First-principles data

La3Pb (space group Pm-3m) | r2SCAN+D3(BJ) | volume 32 A^3/atom
monoclinic Ge2 Nb1 Si4 Ta2 (space group #5) | DFT (PBE) | volume 15 A^3/atom
rhombohedral ordered AlP0.5As0.5 (space group #160), -1.5% uniaxial strain along [0001] | PET-OMAD-S (machine-learned potential) | volume 21 A^3/atom
trigonal Al3 Ga3 P1 Sb5 (space group #156) | DFT (PBE) | volume 29 A^3/atom
3R-molybdenum diselenide | DFT-LDA | volume 19 A^3/atom
zinc-blende InP (space group F-43m) | DFT (PBE) | volume 26 A^3/atom [expt.: volume = 25.03 Å³/atom (diffraction)]
tetragonal sodium borohydride (space group #137) | MACE-MPA-0 (machine-learned potential) | volume 10 A^3/atom
monoclinic Pd1 Pt3 Si4 (space group #6), +0.75% biaxial strain in the (010) plane | DFT-LDA | volume 15 A^3/atom
Hf3TeSSe4 (space group Cm) | DFT (PBEsol) | volume 25 A^3/atom
tetragonal ordered Ge0.25Si0.75 (space group #115), -4.5% biaxial strain in the (001) plane | r2SCAN meta-GGA | volume 20 A^3/atom
chromite (FeCr2O4) | MACE-MPA-0 (machine-learned potential) | volume 11 A^3/atom [expt.: volume = 10.50 Å³/atom (diffraction)]
monoclinic Nb2 S1 Se7 W2 (space group #6), +1% biaxial strain in the (001) plane | PBE+D3(BJ) | volume 20 A^3/atom
Y2HfSiO7 (space group Cm) | DFT-LDA | volume 14 A^3/atom
MnTe (space group P63/mmc) | PET-OMat-S (machine-learned potential) (remark: doubtful: it relaxed to a cell whose proportions differ from the given one's by over 8%) | volume 23 A^3/atom [expt.: MnTe (Fm-3m): volume = 26.73 Å³/atom (diffraction)]
rhombohedral ordered InP0.5Sb0.5 (space group #160) | DFT (PBE) | volume 32 A^3/atom
orthorhombic Co1 Fe1 Ni2 (space group #47), -1% biaxial strain in the (001) plane | EAM (force field) | volume 11 A^3/atom